We ran BEEF-vdW on Ca2BiSb2 (space group Immm) and found that its calculated band gap is 0.00 eV.
We ran HSE06@PBE on the lanthanum lutetium oxide LaLuO3 (space group P3m1) and found that its calculated band gap is 6.05 eV. Experimentally, LaLuO3 (perovskite, Pnma) has an optical gap of 5.6 eV.
When wurtzite InP (space group P6_3mc) is calculated with DSH, the calculated band gap is 1.42 eV. When InP (P63mc) is measured, the band gap is 1.42 eV (nanostructure, 300 K, photoluminescence).
When the tin zinc sulfide SnZnS2 (space group C2) is calculated with optB88-vdW, the calculated band gap is 0.86 eV.